Computed values

scheelite SrWO4 in I41/a, on the r2SCAN structure
functional: r2SCAN0
calculated direct band gap: 7.16 eV

SnCaO₃ in Pnma
functional: optB86b-vdW
calculated direct band gap: 2.66 eV

chalcopyrite AlAgS₂, based on the r2SCAN crystal structure
functional: G0W0@HSE06
calculated direct band gap: 3.72 eV
experimental value: band gap 3.13 eV (single crystal, room-temperature gap)

orthorhombic YFeO3 in Pnma
functional: vdW-DF2
calculated direct band gap: 0.55 eV
experimental value: band gap 2.6 eV

NbGdBa₂O₆ in I4/m
functional: r2SCAN0
calculated direct band gap: 5.72 eV

monoclinic NaSbS₂ in C2/c, based on the r2SCAN crystal structure
functional: G0W0@r2SCAN
calculated direct band gap: 1.99 eV
experimental value: NaSbS2 (alloy, Fm-3m): smallest direct gap 2.0 eV (film, optical absorption)

NaI in Fm3̄m
functional: rVV10
calculated direct band gap: 3.40 eV
experimental value: band gap 5.86 eV

MnPS₃ in C2/m
functional: HSEsol
calculated direct band gap: 3.00 eV
experimental value: band gap 3.0 eV

Zn₂CaP₂ in P3̄m1, based on the r2SCAN crystal structure
functional: QSGW
calculated direct band gap: 2.36 eV

chalcostibite CuSbS₂, structure relaxed with r2SCAN+rVV10
functional: DD-r2SCANH with spin-orbit coupling
calculated direct band gap: 1.48 eV
experimental value: smallest direct gap 1.6 eV (300 K, optical absorption)

CaTaO2N in Pmc21
functional: B3LYP
calculated direct band gap: 3.38 eV
experimental value: CaTaO2N (alloy, Pnma): band gap 2.44 eV

tetragonal LaOCl in P4/nmm
functional: r2SCAN0
calculated direct band gap: 6.79 eV

SnCsI₃ in Pnma, structure relaxed with r2SCAN+rVV10
functional: G0W0@r2SCAN, plus r2SCAN's shift by spin-orbit coupling
remark: it relaxed far from the starting structure
calculated direct band gap: 1.22 eV

1T-ZrSe₂ in P3̄m1, structure relaxed with r2SCAN+rVV10
functional: r2SCAN0
calculated direct band gap: 2.68 eV
experimental value: smallest direct gap 1.61 eV

In4Te3 in Pnnm
functional: HSE06
calculated direct band gap: 0.62 eV
experimental value: band gap 0.48 eV (In4Se3 type, orthorhombic, direct)

HfB₂O₅ in P2₁/c
functional: optB86b-vdW
calculated direct band gap: 4.55 eV